At the PBE0 level, Gd4GaSbS9 (Aea2) shows a spin moment per Gd atom of 6.99 Bohr magnetons.
At the DFT-HSE06 level, Sr2CuO2Br2 (I4/mmm) shows a theoretical E_g (direct) of 3.41 eV.
At the vdW-DF2 level, blue gold (AuIn₂) shows a bulk modulus of 26 GPa.
In the lab, CaS (Fm-3m) shows a formation enthalpy of -480 kJ/mol, or -2.5 eV/atom (298 K). At the vdW-DF2 level, B1 calcium monosulfide shows an E_form of -2.43 eV atom⁻¹.